## ordered TiSe0.5S0.5 (P-6m2), superlattice with 1/1 periodicity
TM results
electronic DOS in a window of about ±0.4 eV centered on the Fermi energy: 0.311 states/eV per atom

## Ga4P2AsSb (I-4)
SevenNet-0 (machine-learned potential) results
bulk modulus K: 62 GPa

## Ca2Pb2AsP (P4mm)
PET-OMAD-S (machine-learned potential) results
bulk modulus K: 40 GPa

## MnCo2Sn (P4/mmm)
DFT-HSE06 results
magnetic moment per atom: 1.73 μB per atom
experiment: MnCo2Sn (Fm-3m): saturation moment per atom 1.27 μB (saturation magnetisation)

## Ca2Co2SnSi (P2_1/m), superlattice with 2/2 periodicity
DFT-r2SCAN results
electronic DOS in a window of about ±0.4 eV centered on the Fermi energy: 0.662 states/eV per atom

## trichromium silicide (Cr3Si) (Pm-3n)
mBEEF results
volume: 10.9 Å³ per atom
experiment: volume 11.81 Å³/atom (diffraction)

## SrLiCuO2 (P-4m2), 2 + 2 superlattice
optB88-vdW results
directionally averaged hole effective mass (harmonic mean): 1.169 m_e

## Sc4Mn2Fe2Si3Ge (Pm), superlattice with 2/2 periodicity
DFT-PBEsol results
E_f: -0.66 eV per atom

## CaUSi4 (I-4m2), superlattice with 1/1 periodicity
DFT-PBEsol results
bulk modulus K: 96 GPa

## ZrNiGe (Pnma)
DFT-HSE06 results
calculated band gap: 0.00 eV

## Cd2HgSe2Te (Imm2)
EV93 results
directionally averaged hole effective mass (harmonic mean): 0.161 m_e

## Sc4Mn4Si3Ge (Pm)
DFT-r2SCAN results
avg. distance from Mn to its 4 NNs: 2.549 Å

## CsBiTe2 (R3m)
DFT-PBEsol results
m_e*: 0.14 m_e

## K2BiSbS2Te2 (P2_1/m), superlattice with 2/2 periodicity
MACE-MPA-0 (machine-learned potential) results
volume: 32.2 Å³ per atom

## TaVIr2 (P4/mmm), superlattice with 4/4 periodicity
DFT-PBEsol results
volume: 14.6 Å³ per atom

## AgAuIn4 (P4/mbm), superlattice with 2/2 periodicity
DFT-r2SCAN results
volume: 22.3 Å³ per atom

## Hf2Al (Cmcm)
LDA+SOC results
electronic DOS in a window of about ±0.4 eV centered on the Fermi energy: 0.855 states/eV per atom

## Cu3Sn (I4/mmm)
vdW-DF3-opt1 results
volume: 13.9 Å³ per atom
experiment: Cu3Sn (Cmcm): volume 14.29 Å³/atom (293 K, diffraction)

## Ca2CdZnSe2S2 (Pmm2), superlattice with 1/1 periodicity
DFT-HSE06 results
avg. distance from S to its 4 NNs: 2.603 Å

## LaAg2AlPb (P4/mmm), superlattice with 2/2 periodicity
PET-OMat-S (machine-learned potential) results
E_f: -0.30 eV per atom

## MgHf2C (R-3m)
RPA@r2SCAN results
E_f: -0.51 eV per atom

## HfRh2AsP (P3m1), superlattice with 1/1 periodicity
DFT-PBEsol results
electronic DOS in a window of about ±0.4 eV centered on the Fermi energy: 0.513 states/eV per atom

## Nb5V5Pd2 (Pmma), superlattice with 2/2 periodicity
DFT-PBEsol results
electronic DOS in a window of about ±0.4 eV centered on the Fermi energy: 1.069 states/eV per atom

## Ti2Co3Ir3 (R-3m), superlattice with 1/1 periodicity
DFT-HSE06 results
remark: doubtful: a missing or small moment may come from starting with too little spin, or none
E_f: -0.28 eV per atom